DFT results

According to PET-OMAD-S (machine-learned potential), chalcopyrite zinc germanium arsenide (#122) (+1.2% biaxial strain in the (001) plane) (remark: without LO-TO splitting) has a highest zone-center phonon of 262 cm-1. When unstrained ZnGeAs2 (I-42d) is measured, the highest zone-centre phonon is 276 cm⁻¹ (room-temperature micro-Raman).